In experiments on MoTe2 (P63/mmc), the smallest direct gap is 1.06 eV (roughly, as the A exciton's energy, at an unstated temperature, by spectroscopic ellipsometry, on exfoliated multilayer flakes), the band gap is 1.0 eV (indirect, bulk) and the density is 7.7 g/cm³. MoTe2 (P63/mmc) was studied in HSE06+D3, where its theoretical min. direct gap equals 1.64 eV, its theoretical fundamental gap including spin–orbit effects equals 1.08 eV, its density equals 8.25 g/cm³ and its energy relative to competing phases equals 29 meV atom⁻¹. Measurements on GaTe0.5Se0.5 (alloy, monoclinic, C2/m) find a band gap of 1.8 eV (nanostructure, photoluminescence). Ga2TeSe (R3m) was studied in HSE06, where its theoretical min. direct gap equals 1.24 eV and its theoretical fundamental gap including spin–orbit effects equals 1.15 eV. Within HSE06, LaMgB5O10 (P21/c) is found to have a theoretical min. direct gap of 7.81 eV. Within r²SCAN+rVV10, Y2Se3 (R-3m) is found to have a theoretical min. direct gap of 2.63 eV.